Simulation summary

At the PBE level, Os2Hg2O7 pyrochlore shows an atomic volume of 12.7 Å^3/atom.

At the r2SCAN level, Zn2SnGeO6 [R3] shows a me* of 0.21 mₑ.

According to PET-OMat-S (machine-learned potential), Sn4S5Se3 [Cm] (-1.2% uniaxial strain along [010]) has an energy difference ΔE with respect to the unstrained lattice of 0.669 meV/atom and a stress along the uniaxial loading direction (positive for tension) of -0.728 GPa.

According to MACE-MPA-0 (machine-learned potential), BaPS3 [P21/c] has an atomic volume of 27.1 Å^3/atom. Measurements on it find a volume of 25.44 Å³/atom (diffraction).

According to GLLB-SC, Al2 Ga1 N3 [No. 8] has a computed energy gap of 5.00 eV. In the lab, Al2 Ga1 N3 (alloy, P63mc) shows a band gap of 4.87 eV (film, optical transmittance and reflectance).

At the HSE06 level, O6 Ru1 Sr2 Ti1 [No. 87] shows a maximum spin magnetic moment on a single atom of 1.495 Bohr magnetons.

At the PBE level, Mo2 Nb1 W2 [No. 42] (+1.5% biaxial strain parallel to (001), zero out-of-plane strain) shows a density of electronic states g(E) within roughly 0.2 eV on either side of the Fermi level of 0.501 states/eV per atom, an energy difference ΔE with respect to the unstrained lattice of 12.86 meV/atom and an average in-plane stress (tensile positive) of 8.123 GPa.

According to LAK, Ba1 Mg1 Se2 [No. 166] has a computed lowest direct band-gap energy E_dir of 2.890 eV.

According to PBEsol, O5 Ru1 W1 [No. 38] (ε_biax = +0.75% in the (010) plane) has an atomic volume of 13.0 Å^3/atom.

At the PBEsol level, Co1 Cu1 Ni1 [No. 8] (-1% uniaxial strain parallel to [010]) shows a density of electronic states g(E) within roughly 0.2 eV on either side of the Fermi level of 1.092 states/eV per atom, a spin polarization P close to the Fermi level of -68.98 %, a maximum spin magnetic moment on a single atom of 1.621 Bohr magnetons, an energy difference ΔE with respect to the unstrained lattice of 0.809 meV/atom and a stress along the uniaxial loading direction (positive for tension) of -2.499 GPa.

At the PBE+U level, Cs1 K2 Mn2 O4 [No. 70] shows a magnetic moment per atom of 1.00 μB/atom.

At the PBE level, Mn1 O4 Sr2 [No. 139] (remark: doubtful) shows a me* of 0.38 mₑ.

According to PW91, O6 Pb1 Sr2 Ti1 [No. 87] (remark: doubtful) has a harmonic average of the effective mass of holes over crystal directions of 2.285 mₑ.

According to PBE, Mg2SnSiP4 [C2] has an atomic volume of 23.3 Å^3/atom.

According to PBEsol, alpha-strontium disilicide has an a-axis length of 6.498 Å, a crystal density of 3.482 g/cm^3, an average nearest-neighbor distance of 2.664 Å, a shortest Si–neighbor distance in the first coordination shell of 2.380 Å and a longest Si–neighbour distance in the first coordination sphere of 2.380 Å. In experiments on SrSi2 (P4132), a = 6.515 Å (cubic, about 1.5 wt% Ca impurity, X-ray powder diffraction) and the density is 3.35 g/cm³ (cubic).

At the r2SCAN level, Al2 C1 Os6 [No. 123] (lattice parameters set to Fe6Al2C values) shows a density of electronic states g(E) within roughly 0.2 eV on either side of the Fermi level of 0.625 states/eV per atom.